Computed values

compound & symmetry & case & theory & remark & result & experiment \\
\hline
rhombohedral Cd₃Hg₄Se₂Te₅ & R3m, #160 & - & Stillinger-Weber (force field) & - & cell volume per atom 32.1 Å^3/atom & - \\
rhombohedral barium carbonate & R3m, #160 & (0001) in-plane biaxial strain of +0.5% & r²SCAN & - & calculated bandgap energy 5.23 eV & - \\
trigonal S₆SnTiZr & P3m1, #156 & - & r2SCAN+D3(BJ) & - & cell volume per atom 21.6 Å^3/atom & - \\
monoclinic Bi₆La₂LuY₃ & C2/m, #12 & - & SOGGA & - & DOS near EF (about ±0.4 eV) 0.190 states/eV per atom & - \\
orthorhombic AgAuPdZr & Pmmm, #47 & - & HSE06 & - & transverse elastic wave velocity in the polycrystal 1.555 km s⁻¹; ΘD (elastic) 199.8 K & - \\
orthorhombic BCoMn & Ima2, #46 & - & SevenNet-0 (machine-learned potential) & - & Voigt–Reuss–Hill shear modulus 84.24 GPa; Young's modulus E in the Hill approximation 220.6 GPa; highest zone-center phonon frequency of the computed cell 538.8 cm-1; Poisson's ratio (Hill) 0.309; longitudinal wave velocity of the polycrystalline aggregate 6.266 km s⁻¹; transverse elastic wave velocity in the polycrystal 3.294 km s⁻¹ & - \\
orthorhombic BiInSb₂Te₆ & Imm2, #44 & - & PET-OMAD-S (machine-learned potential) & - & frequency of the lowest Γ-point optical mode (negative values denote imaginary frequencies) 12.32 cm-1 & - \\
orthorhombic CuMo₄Pt₃ & Cmm2, #35 & - & HSE06 & doubtful: it includes the strain energy of another functional's geometry & ΔHf -0.20 eV atom⁻¹ & - \\
orthorhombic CdCu₂S₂Se₂Si & Fmm2, #42 & - & MS2 & - & harmonic average of the effective mass of holes over crystal directions 0.484 m0 & - \\
rhombohedral Cd₆Se₇Zn & R3m, #160 & - & GGA-PBEsol & - & frequency of the lowest Γ-point optical mode (negative values denote imaginary frequencies) 19.15 cm-1; directionally averaged lattice thermal conductivity κL at 300 K 4.811 W/mK; lattice thermal conductivity κ⊥ (normal to c) at 300 K 4.714 W/mK; lattice thermal conductivity κL along c at 300 K 5.003 W/mK; average κL at 300 K (isotopically pure) 4.914 W/mK & - \\
rhombohedral In₆O₁₂W & R-3, #148 & -1.2% [0001] uniaxial strain & HSE06 & - & calculated minimum direct energy gap 3.771 eV & - \\
Ti2Mo2C3N & Cmmm & - & GGA-PBEsol & - & ΘD (elastic) 796.8 K & - \\
trigonal KS₂Y & P-3m1, #164 & - & vdW-DF2 & - & cell volume per atom 27.7 Å^3/atom & KS2Y (R-3m): volume 25.54 Å³/atom (293 K, diffraction) \\
cubic Al₂LaSc & Fm-3m, #225 & - & LDA & - & cell volume per atom 22.1 Å^3/atom & - \\
hexagonal InNi₃Sn₂ & P6/mmm, #191 & (0001) in-plane biaxial strain of -3% & vdW-DF-cx & - & DOS near EF (about ±0.2 eV) 0.413 states/eV per atom; strain-induced change in total energy 25.19 meV atom⁻¹; half-trace of the in-plane stress tensor (compression negative) -8.484 GPa & - \\
In4AsPSb2 & I-4 & -1% uniaxial strain along [001] & r²SCAN & without LO-TO splitting & highest-frequency Γ mode without LO–TO splitting 300 cm-1 & - \\
Ba2AlTaO6 & Fm-3m & at 4 GPa & r²SCAN & without LO-TO splitting & highest-frequency Γ mode without LO–TO splitting 805 cm-1 & - \\
Ti3Zr & P-6m2 & - & LDA & - & cell volume per atom 17.5 Å^3/atom & - \\
Sc2LaCu & P4mm & - & GGA-PBEsol & doubtful: two programs disagree under PBEsol & magnetization M 0.28 μB per atom & - \\
rhombohedral S & R-3 & at 2 GPa & HSE06+D3 & - & calculated minimum direct energy gap 3.165 eV & - \\
monoclinic O₆Sr₅Zn & C2/m, #12 & - & r²SCAN & - & frequency of the lowest Γ-point optical mode (negative values denote imaginary frequencies) -114.7 cm-1; average high-frequency dielectric constant 3.757; isotropically averaged refractive index n(λ → ∞) 1.938 & - \\
tetragonal Al₂AsSb & I-42d, #122 & (001) in-plane biaxial strain of +1.2% & GGA-PBEsol & - & cell volume per atom 26.2 Å^3/atom & - \\
orthorhombic Hg₂InRbSe₄ & I222, #23 & same cell size and shape as CsHg₂InSe₄ & vdW-DF3-opt2 & - & calculated bandgap energy 1.25 eV & - \\
cubic Au₂GaMn & Fm-3m, #225 & +1.2% [110] uniaxial strain & GGA-PBEsol & doubtful: a reported test of magnetic order or of stability may not show what is said of it & strain-induced change in total energy -0.103 meV atom⁻¹ & - \\
CsRbAu2O4 & Amm2 & - & MACE-MPA-0 (machine-learned potential) & - & transverse elastic wave velocity in the polycrystal 1.601 km s⁻¹; ΘD (elastic) 184.4 K & - \\
hexagonal Au₂CaPd₃ & P6/mmm, #191 & - & PET-OMat-S (machine-learned potential) & - & ΔHf -0.47 eV atom⁻¹ & - \\
SiSe2 & P6322 & - & rev-vdW-DF2 & - & cell volume per atom 34.9 Å^3/atom & SiSe2 (Ibam): volume 28.28 Å³/atom (diffraction) \\
cubic In₃Pb & Pm-3m, #221 & - & N12-SX & - & calculated bandgap energy 0.00 eV & - \\
HfNb4 & Fmmm & - & r²SCAN & - & DOS near EF (about ±0.4 eV) 1.336 states/eV per atom; highest zone-center phonon frequency of the computed cell 218.8 cm-1 & - \\
rhombohedral Al₃GaInN₅ & R3m, #160 & - & GGA-PBEsol & - & average electron effective mass 0.23 m0 & - \\
tetragonal BiIn₂Pt₄SbTi₄ & I-4, #82 & - & r²SCAN & without LO-TO splitting & highest-frequency Γ mode without LO–TO splitting 259 cm-1 & - \\
rhombohedral SSe₅Sn₇Te & R3m, #160 & - & GGA-PBEsol & - & bulk elastic modulus 55 GPa & - \\